Computed values

Task: estimate the GGA-PBEsol result for VMoC in P3m1.
Answer: magnetic moment 0.00 Bohr magnetons per atom

Task: estimate the r²SCAN result for the (01-12) surface of MgSnO3 in R3c (remark: may be polar).
Answer: E_surf 1.87 J/m2

Q: What does DD-r²SCANH with spin-orbit coupling give for AsSe2 in C2?
A: The Eg^dir − Eg (DD-r2SCANH) is 0.16 eV.

Q: What does the study of adsorption in BEEF-vdW (on RPBE's structures) give for the (01-18) facet of Ti4C3N in R-3m?
A: The standard deviation of the oxygen adsorption energy over the BEEF-vdW ensemble is 0.14 eV.

Q: What does the study of a defect (r²SCAN+rVV10, against HSE06's band edges) give for a H interstitial defect (H_i) in Ag2GeTe2Se in Cmc2_1?
A: The formation energy of the defect with the Fermi level at mid-gap, under growth conditions that favour it is 1.31 eV.

Q: What does optB86b-vdW give for Nb3S2 in I4/mmm?
A: The formation energy from the elements is -0.81 eV/atom.

Q: What does r²SCANh give for Rh2O3(II)-type gallium(III) oxide?
A: The calculated Eg (direct) is 4.42 eV, the calculated Eg (with SOC) is 4.26 eV, the mass per unit volume is 6.71 g/cm3 and the formation energy ΔEcp relative to the most competing phases is 81 meV atom⁻¹.
Measurements on Ga2O3 (phase not stated) find a band gap of 4.8 eV (native surface oxide on Ga). Measurements on Ga2O3 (α (corundum type), R-3c) find a density of 6.4762 g/cm³ (297 K, X-ray density). Measurements on Ga2O3 (β, C2/m) find a smallest direct gap of 4.9 eV (ARPES).

Q: What does r²SCAN, against HSE06's band edges give for Ag incorporated on the Cd sublattice (Ag_Cd) in Cd2ZnS3 in Imm2?
A: The acceptor charge transition level referenced to the VBM is 0.84 eV and the distance of the deepest charge transition level from the closer band edge is 0.84 eV.

Task: estimate the r²SCAN result for Zr16GaSi7 in I422.
Answer: mass per unit volume 6.12 g/cm3, formation energy ΔEcp relative to the most competing phases 0 meV atom⁻¹, cohesive energy 6.06 eV/atom and total DOS at the Fermi energy 0.49 per eV per atom

Task: estimate the r²SCAN+rVV10 result for LiEu2Al in P4/mmm.
Answer: maximum local moment m_max 6.95 Bohr magnetons, μ_0M_s 0.00 T, Fermi-level spin polarization magnitude 0.00 % and energy by which FM order is favored over the best competing order -61 meV per magnetic atom

Q: What does r²SCAN+U give for BaSr3Ti4O12 in P4/mmm?
A: The calculated E_gap is 2.39 eV.
In the lab, Ba0.25Sr0.75TiO3 (alloy, Pm-3m) shows a band gap of 3.4 eV (film, UV-vis spectrophotometry).

Task: estimate the r²SCAN result for HfCuGe in I4/mmm.
Answer: mass per unit volume 10.96 g/cm3, formation energy ΔEcp relative to the most competing phases -54 meV atom⁻¹, cohesive energy 5.26 eV/atom and total DOS at the Fermi energy 0.24 per eV per atom

Task: estimate the HSE result for Ne63Cl in Fm-3m.
Answer: calculated E_gap 0.00 eV

Q: What does RPBE give for the (010) surface of K2SiAs2 in Ibam (remark: relaxed again to a volume 11% larger than its try's)?
A: The RPBE adsorption energy of O is 0.27 eV, the RPBE adsorption energy of CO is -0.13 eV and the DFT-RPBE adsorption energy of atomic oxygen minus that of CO is 0.40 eV.

Task: estimate the r²SCAN result for the (101) facet of Ti10VBi5 in I422.
Answer: energy of hydrogen adsorption with the regularized-restored SCAN (r²SCAN) functional -0.98 eV

Task: estimate the r²SCAN result for ferroelectric lithium tantalate in R3c.
Answer: formation energy from the elements -2.95 eV/atom
In the lab, LiTaO3 (R3c) shows a formation enthalpy of -1419.2 kJ/mol (hexagonal, 298 K).

Task: estimate the r²SCAN result for the (11-20) facet of Sr4HfO6 in R-3c.
Answer: VBM depth below vacuum 4.08 eV

Q: What does r²SCAN give for the (210) surface of LiAlTiO4 in P4322?
A: The E_surf is 1.46 J/m2.

Task: estimate the r²SCAN result for Ca2AgSi3 in Fmmm.
Answer: calculated E_gap 0.00 eV

Q: What does r²SCAN give for Ta3WC2 in P-3m1?
A: The mass per unit volume is 15.48 g/cm3, the formation energy ΔEcp relative to the most competing phases is 61 meV atom⁻¹, the cohesive energy is 8.37 eV/atom and the total DOS at the Fermi energy is 0.33 per eV per atom.

Q: What does GGA-PBEsol give for BaMn2O3 in Immm?
A: The formation energy from the elements is -1.78 eV/atom.

Task: estimate the HSEsol result for Mg8Cd23ZnSe32 in P-42m.
Answer: calculated Eg (with SOC) 1.82 eV, mass per unit volume 5.11 g/cm3 and formation energy ΔEcp relative to the most competing phases 11 meV atom⁻¹

Q: What does r²SCAN give for BaHo2O4 in Pnma?
A: The mass per unit volume is 8.23 g/cm3 and the formation energy ΔEcp relative to the most competing phases is -3 meV atom⁻¹.

Q: What does r²SCAN+rVV10 give for the (010) facet of CaSnN2 in Pna2_1 (remark: may be polar)?
A: The E_surf is 1.49 J/m2.